DFT results

1. trigonal Al3SbAs2 (P-3m1), ordered P3m1 structure with 33% unlike-atom pairs: DFT-r2SCAN density of states within about 0.4 eV of the Fermi level 0.282 states/eV per atom, energy relative to the P-3m1 order with 33% unlike pairs 2.957 meV/atom
2. Li7Cu (Cmmm), +1.5% shear strain between [010] and [100]: DFT-PBEsol mean distance to the nearest neighbour 2.710 Å, shortest distance from Li to its first shell of neighbours 2.602 Å, longest distance from Li to its first shell of neighbours 3.354 Å
3. cubic Pb2CrWO6 (Fm-3m), -0.8% [110] uniaxial strain: DFT-HSE06 magnetic moment 0.20 μB per atom
4. Cd2ZnC10N4O8H14Cl4 (P-1): DFT-PBEsol (remark: without LO-TO splitting) highest zone-center phonon 3333 cm⁻¹
5. monoclinic Sc3PSe2 (C2/c): DFT-r2SCAN density of states within about 0.4 eV of the Fermi level 0.437 states/eV per atom
6. KMgAsO4 (I-4): DFT-HSE06 lowest optical phonon at the zone centre (negative if imaginary) 89.63 cm⁻¹
7. Ni, -0.75% [111] uniaxial strain: DFT-r2SCAN density of states within about 0.2 eV of the Fermi level 1.301 states/eV per atom, mean Fermi velocity 3.371 10⁵ m/s, spin polarisation near the Fermi level -78.17 %, largest spin moment on one atom 0.736 μB, energy relative to the unstrained cell 0.735 meV/atom, uniaxial stress, positive in tension -2.715 GPa; vs lab value: unstrained Ni (Fm-3m): ordered moment = 0.6 μB (for Ni, reduced to saturation at 0 K)
8. Mg2NiO3 (Immm): rigid-ion Morse (force field) volume 9.4 Å³ per atom
9. cubic ordered Mg0.25Zn0.75Po (P-43m): PET-MAD-S 1.6+D3(BJ) (machine-learned potential) lowest optical phonon at the zone centre (negative if imaginary) 41.87 cm⁻¹
10. cubic Cs2TlAlCl6 (Fm-3m), constrained to the Cs2TlRhCl6 lattice: DFT-HSE06 Poisson's ratio (Hill average) 0.331, longitudinal speed of sound in a polycrystal 3.004 km/s, transverse speed of sound in a polycrystal 1.509 km/s, elastic Debye temperature 160.1 K
11. triclinic C4H10Br2CuN10 (P-1), pressure: 8 GPa: r2SCAN+D3(BJ) (remark: without LO-TO splitting) highest zone-center phonon 3399 cm⁻¹
12. orthorhombic Ni4AgGa (Cmmm): DFT-HSE06 formation energy 0.10 eV per atom
13. BaCu2O2 (I41/amd): AM05 calculated smallest direct gap 1.394 eV
14. cubic C4H12Br4FeAs (F-43m), +3% shear, axes [001] and [110]: r2SCAN+rVV10 magnetic moment 0.23 μB per atom
15. tetragonal MnPd4CuGa2 (P4/mmm), pressure: 1.5 GPa: DFT-PBEsol lattice constant a 4.412 Å, lattice constant c 5.643 Å, density 10.33 g/cm³, mean distance to the nearest neighbour 2.618 Å, shortest distance from Mn to its first shell of neighbours 2.620 Å, longest distance from Mn to its first shell of neighbours 3.120 Å
16. tetragonal ordered CaZr0.5Ti0.5N2 (P4mm): PET-MAD-S 1.6 (machine-learned potential) volume 14.7 Å³ per atom
17. tetragonal SnTe (I4_1md): revTPSS volume 32.0 Å³ per atom; vs lab value: SnTe (Fm-3m): volume = 31.55 Å³/atom (diffraction)
18. orthorhombic Ag2Te3 (Fdd2): DFT-r2SCAN lowest optical phonon at the zone centre (negative if imaginary) 17.51 cm⁻¹
19. tetragonal Rb2BaPtO4 (I-4m2): r2SCAN+rVV10 (remark: doubtful: a missing or small moment may come from starting with too little spin, or none) density of states within about 0.2 eV of the Fermi level 1.388 states/eV per atom
20. monoclinic InAl5As5Sb (Cm), constrained to the InAl5P5Sb lattice: DFT-r2SCAN (remark: doubtful) electron effective mass 0.31 electron masses
21. HfScCu2Si2 (P21/m), +1.2% biaxial strain in the (100) plane: DFT-r2SCAN volume 15.5 Å³ per atom
22. monoclinic Ti10B5CSi4 (Pm), +0.5% [100] uniaxial strain: PET-MAD-S 1.6 (machine-learned potential) volume 13.3 Å³ per atom
23. Ti3MoAl2 (P4/mmm), at 8 GPa: DFT-r2SCAN density of states within about 0.2 eV of the Fermi level 0.602 states/eV per atom
24. tetragonal Au5GaP (P4/mmm): DFT-r2SCAN calculated band gap 0.00 eV
25. monoclinic Li2N2C2SO (Pm): HSE06+D3(BJ) (remark: doubtful) hole mass (harmonic mean over directions) 0.963 m_e
26. monoclinic Mg2Zn4Se5Te (Cm): GW (G0W0@r2SCAN) calculated band gap 2.45 eV
27. full-Heusler ZrCo2Ga (Fm-3m), -2% (001) biaxial strain: PBEsol+DMFT calculated band gap 0.00 eV
28. rhombohedral Ga7NP6 (R3m): DFT-HSE06 calculated band gap 0.50 eV
29. orthorhombic Fe8Co3Pt2Ni3 (Amm2), +1.6% (100) biaxial strain: DFT-PBEsol longest distance from Co to its first shell of neighbours 2.606 Å, strain normal to the (100) plane -1.281 %
30. NbCo2B4 (Immm): TM volume 8.3 Å³ per atom
31. orthorhombic Sr4Zr4O11 (Amm2): DFT-HSE06 volume 14.6 Å³ per atom
32. Rb2PdF3Cl (Amm2), on the lattice of K2PdF3Cl: DFT-PBEsol elastic Debye temperature 226.3 K